[PBEsol] GeSiN2O in Cm, +1.5% uniaxial strain along [100], other dimensions held: calculated band-gap energy = 3.35 eV
[rev-vdW-DF2] rock salt barium selenide: atomic volume = 36.4 A^3/atom [experiment: volume = 35.94 Å³/atom (diffraction)]
[r2SCAN+D3(BJ)] Na₆CdBr₈ in Fm-3m, on the lattice of Na6CdCl8 (remark: doubtful): orientationally averaged effective hole mass (harmonic average) = 1.395 m_e
[PBEsol] chalcopyrite AGSe in I-42d, +4.5% biaxial strain in the (001) plane: atomic volume = 24.9 A^3/atom [experiment: unstrained AgGaSe2 (I-42d): volume = 24.26 Å³/atom (diffraction)]
[LDA] TiRuO₃ in R-3 (remark: doubtful: it includes the strain energy of another functional's geometry): energy relative to the R3c phase = 154.1 meV atom⁻¹
[PBE+U] Gd₂FeC₄ in Ibam: magnetization M = 2.00 μ_B/atom
[PBE] ordered Si₀.₅Ge₀.₃Sn₀.₂ in R3m, -1.5% biaxial strain in the (0001) plane: DOS within ~0.2 eV of E_F = 0.082 states/eV per atom, strain-induced change in total energy = 5.500 meV atom⁻¹, average in-plane normal stress (+ tensile, − compressive) = -2.358 GPa
[LDA] NiAs-type nickel bismuthide in P6₃/mmc, +1.6% biaxial strain in the (11-20) plane, other dimensions held: DOS within ~0.2 eV of E_F = 0.674 states/eV per atom
[GFN1-xTB (tight binding)] ordered Ge₀.₇₅Si₀.₂₅ in R3m: atomic volume = 23.7 A^3/atom
[PBE] Cr3MnSe4 in P2/m, +3.6% uniaxial strain along [100], other dimensions held: DOS within ~0.2 eV of E_F = 0.755 states/eV per atom, electron spin polarization in an energy window around E_F = -17.79 %, max. atomic spin moment m_s = 3.715 μ_B
[r2SCAN] Ga4Al2P5As in Pmm2: atomic volume = 20.7 A^3/atom
[MACE-MPA-0 (machine-learned potential)] HgZnSeTe in P2 (remark: without LO-TO splitting): ω_max(Γ) = 221 cm^-1
[PBE] CuSiP₂ in I-42d: formation energy from the elements = -0.14 eV atom⁻¹
[PBEsol] YbMg₂Sb₂ in P-3m1: atomic volume = 27.4 A^3/atom [experiment: volume = 28.24 Å³/atom (diffraction)]
[PBE] tr3-calcium disilicide, +2.4% biaxial strain in the (0001) plane: DOS within ~0.2 eV of E_F = 0.239 states/eV per atom, ⟨v_F⟩ = 4.160 10⁵ m/s, strain-induced change in total energy = 11.91 meV atom⁻¹, average in-plane normal stress (+ tensile, − compressive) = 3.383 GPa
[optB88-vdW] FeB-type TiSi in Pnma, +1.5% biaxial strain in the (001) plane: DOS within ~0.2 eV of E_F = 0.322 states/eV per atom
[r2SCAN] K₂Co₄Zn₂O₇ in P4₂/mnm: magnetization M = 0.00 μ_B/atom
[PBE] YSi₂TaO₈ in I-4m2: a-axis lattice constant = 6.727 Å, c-axis length = 5.987 Å, crystal density = 5.565 g/cc, mean nearest-neighbour distance = 1.732 Å
[PBE+U] NaMn₃Fe₂O₈ in R3m: a-axis lattice constant = 6.150 Å, c-axis length = 14.77 Å
[r2SCAN] double perovskite Ba₂CoMoO₆, -1% biaxial strain in the (001) plane (remark: doubtful: the gap is so narrow that the bands may be crossed or inverted): calculated band-gap energy = 0.03 eV
[AM05] CaC2-type barium carbide: atomic volume = 22.6 A^3/atom
[PBE] TaNbS₅ in Pm: formation energy from the elements = -0.61 eV atom⁻¹
[PET-MAD-S 1.6 (machine-learned potential)] ZrMoCS in P-6m2, +1% biaxial strain in the (0001) plane: atomic volume = 14.4 A^3/atom
[PET-OMat-S (machine-learned potential)] Hf₂Zr₂CN₃ in P-6m2: formation energy from the elements = -1.22 eV atom⁻¹